Simulation summary

crystal & space group & system & functional & remark & theoretical direct band gap [eV] & observed \\
\hline
CaMgSi & - & slab cut parallel to the (010) plane, slab thickness of about 9 Å & DFT-PBE & - & 0.434 & - \\
AlSb & - & slab cut parallel to the (110) plane, slab thickness of about 9 Å & DFT-PBEsol & - & 1.145 & - \\
GeBiSbTe4 & R3m, #160 & two-dimensional structure, 1 monolayer & DFT-HSE06 & - & 0.808 & bulk GeBiSbTe4 (trigonal, R-3m): band gap = 0.2 eV \\
BeGePAs & R3m & (11-20) surface, 9.5 Å film & DFT-r2SCAN & - & 0.236 & - \\
(11-20)-oriented InAlN$_{2}$ surface & #156 & t$_{film}$ = 6.6 Å & DFT-r2SCAN & - & 1.223 & Al0.5In0.5N (alloy, wurtzite, P63mc): optical gap = 2.56 eV (film, sputtered on sapphire, degenerate n-type 10^20-10^21 cm-3, Burstein-Moss shifted) \\
ZrSiC2 & P63mc & (11-20) surface, 6.6 Å film & DFT-PBE & doubtful: the cells may differ in a second way, such as a distortion that only some of them made, so their differences needn't come from the stated change & 0.968 & - \\
W$_{2}$S$_{3}$Se & #10 & freestanding sheet, 2 layers thick & PBE0@PBE & - & 2.879 & - \\
CdCl2 & R-3m & sheet, 4 layers & DFT (LDA) & - & 3.661 & bulk CdCl2 (R-3m): band gap = 6.4 eV (single crystal, near-normal-incidence reflectance) \\
(0 1 0)-oriented Ge$_{5}$STe$_{4}$ surface & #8 & t$_{film}$ = 4.1 Å & HSE06@PBE & doubtful & 0.962 & - \\
MgF2 & Pa-3 & (001) surface, 7.5 Å film & DFT-PBEsol & - & 5.311 & bulk MgF2 (P42/mnm): band gap = 12.4 eV (reflectance) \\
(0 1 0)-oriented LaTaO$_{4}$ surface & #36 & t$_{film}$ = 7.3 Å & DFT-PBEsol & - & 3.204 & - \\
CsCNS & - & slab cut parallel to the (100) plane, approx. thickness 8 Å, Te instead of the outermost S & HSE06@PBE & - & 4.345 & - \\
(10-10)-oriented InGa$_{2}$P$_{3}$ surface & #186 & t$_{film}$ = 6.8 Å & AM05 & - & 1.251 & - \\
Janus SnSSe & - & freestanding sheet, 2 layers thick & PBE0@PBE & - & 2.653 & - \\
MgCdSSe & P3m1 & (11-20) surface, 6.3 Å film & DFT-r2SCAN & - & 2.885 & - \\
SnGe$_{3}$I$_{8}$ & #166 & - & PBE0@PBE & - & 3.091 & - \\
β-GaTe & - & freestanding sheet, 2 layers thick & PBEsol+D3(BJ) & - & 1.284 & GaTe (P63/mmc): smallest direct gap = 1.45 eV (film, optical transmission) \\
(1 1 0)-oriented rock-salt LiCl surface & #225 & t$_{film}$ = 9.0 Å & HSE06@PBE & - & 6.272 & bulk LiCl (Fm-3m): band gap = 9.33 eV \\
(1 0 0)-oriented Ag$_{2}$S surface & #63 & t$_{film}$ = 9.3 Å & DFT-PBE & - & 1.622 & bulk Ag2S (P21/c): band gap = 1.14 eV \\
(11-20)-oriented SiGe surface & #156 & H-passivated thin film, t = 5.9 Å & DFT-HSE06 & - & 2.189 & - \\
MoSeTe & #164 & freestanding sheet, 2 layers thick & DFT (LDA) & - & 1.366 & - \\
(0 0 1)-oriented BC8 C surface & - & H-passivated thin film, t = 4.5 Å & HSE06@PBE & - & 3.649 & bulk C (diamond, Fd-3m): smallest direct gap = 7.4 eV (300 K) \\
(1 0 0)-oriented CaLaAlO$_{4}$ surface & #107 & t$_{film}$ = 7.4 Å & HSE06@PBE & - & 4.675 & - \\
In$_{2}$BrI & #38 & freestanding sheet, 1 monolayer & HSE06@PBE & - & 2.518 & - \\
(11-20)-oriented HgCd$_{2}$S$_{2}$Se surface & #156 & t$_{film}$ = 8.4 Å & HSEsol & - & 2.057 & - \\
Na2LiGaAs2 & Cmce & (110) surface, 4.6 Å film & PBE0@PBE & - & 2.397 & - \\
Ge$_{2}$STe & #8 & - & HSE03 & - & 0.930 & - \\
GeSiO4 & P-421m & - & HSE06@PBE & - & 4.815 & - \\
RbF & - & slab cut parallel to the (001) plane, slab thickness of about 11 Å & DFT-HSE06 & - & 6.472 & - \\
w-BN & P63mc & (11-20) surface, 7.7 Å film & DFT-r2SCAN & - & 4.829 & BN (hexagonal (h-BN), P63/mmc): smallest direct gap = 6.4 eV (film, 300 K, photocurrent spectroscopy) \\
(1 0 0)-oriented anatase-type ZrO$_{2}$ surface & - & t$_{film}$ = 4.0 Å & AM05 & - & 3.946 & bulk ZrO2 (monoclinic, P21/c): smallest direct gap = 5.3 eV (electron energy loss spectroscopy) \\
Ga3PAsSb & Imm2 & (100) surface, 8.1 Å film & DFT-PBE & - & 0.679 & - \\